{"formula": "YZr2N3", "sg": "I4/mmm, tetragonal", "xc": "r2SCAN", "mean density of states in a window of roughly ±0.2 eV centred on E_F [states/eV per atom]": 0.259}
{"formula": "CoCu2", "sg": "P2_1/m, monoclinic", "xc": "r2SCAN", "remark": "not the ground state", "mean density of states in a window of roughly ±0.4 eV centred on E_F [states/eV per atom]": 0.641, "maximum local spin moment [μB]": 1.752}
{"formula": "In3Al2P3As2", "sg": "Cm, monoclinic", "xc": "PBEsol", "directionally averaged hole effective mass (harmonic mean) [m₀]": 0.183, "optical transition energy (median) [eV]": 4.015}
{"formula": "C2H7N3Se2", "sg": "P-1, triclinic", "xc": "rVV10", "isotropic shear modulus μ (Hill approximation) [GPa]": 10.36, "E_Hill [GPa]": 26.79, "Poisson's ratio from the Hill-averaged bulk and shear moduli": 0.292}
{"formula": "Mg4Pt2PdIn", "sg": "R-3m, rhombohedral", "xc": "r2SCAN", "formation energy per atom [eV/atom]": -0.67}
{"formula": "chalcopyrite copper indium sulfide", "xc": "vdW-DF", "volume per atom [A^3/atom]": 23.6, "measured": "volume 21.20 Å³/atom (diffraction)"}
{"formula": "Cu3Se2", "sg": "R32, rhombohedral", "case": "at 12 gigapascals", "xc": "PET-MAD-S 1.6 (machine-learned potential)", "volume per atom [A^3/atom]": 14.9, "measured": "Cu3Se2 (P-421m) at ambient pressure: volume 17.54 Å³/atom (diffraction)"}
{"formula": "Ge5S2Se2Te", "sg": "C2/m", "xc": "HSE06", "calculated band gap [eV]": 0.41}